First-principles data

Task: estimate the HSE06@PBE result for Al2YInN4 (P-42m) (+0.5% biaxial strain in the (110) plane).
Answer: calculated band gap 2.35 eV

Q: What does WC give for matlockite-type SrFBr (P4/nmm) (remark: doubtful)?
A: The hole mass (harmonic mean over directions) is 1.103 m_e.

Task: estimate the GFN1-xTB (tight binding) result for SiGe11 (P3m1).
Answer: volume 24.1 Å³ per atom

Q: What does MACE-MPA-0 (machine-learned potential) give for SnCoRu2 (Fm-3m)?
A: The bulk modulus is 199 GPa.

Task: estimate the PBE result for rhombohedral TiBaO3 (+2% biaxial strain in the (0001) plane).
Answer: lowest optical phonon at the zone centre (negative if imaginary) 135.5 cm⁻¹, mean electronic relative permittivity 5.301, long-wavelength refractive index (mean over directions) 2.302 and birefringence (extraordinary less ordinary index) -0.190
Experimentally, unstrained TiBaO3 (P4mm) has an electronic permittivity of 5.8 (from n squared), a refractive index of 2.4 (average index) and a size of the birefringence of 0.097 (single crystal, at 450 nm).

Q: What does PBEsol give for CdGeO3 (R-3c) (-1% biaxial strain in the (0001) plane)?
A: The strain normal to the (0001) plane is 0.703 %.

Q: What does PET-OMAD-S (machine-learned potential) give for SrCaW2S6 (P4/mmm)?
A: The lowest optical phonon at the zone centre (negative if imaginary) is -109.5 cm⁻¹.

Q: What does PBE give for PdCo2RuSi8 (P4/mmm)?
A: The volume is 14.2 Å³ per atom.

Task: estimate the MACE-MPA-0 (machine-learned potential) result for ZnSiO3 (Cm) (-1% uniaxial strain along [001]).
Answer: volume 10.5 Å³ per atom
In the lab, unstrained ZnSiO3 (C2/c) shows a volume of 11.05 Å³/atom (diffraction).

Q: What does PBE give for PbNbBa2O6 (Amm2)?
A: The volume is 16.9 Å³ per atom.

Q: What does MS2 give for wurtzite GaAs (P63mc) (+3.6% uniaxial strain along [0001], other dimensions held)?
A: The energy relative to the unstrained cell is 13.97 meV/atom and the uniaxial stress, positive in tension is 5.247 GPa.

Task: estimate the PBE result for FeRuNb2 (P4/mmm).
Answer: net moment 0.37 μB per atom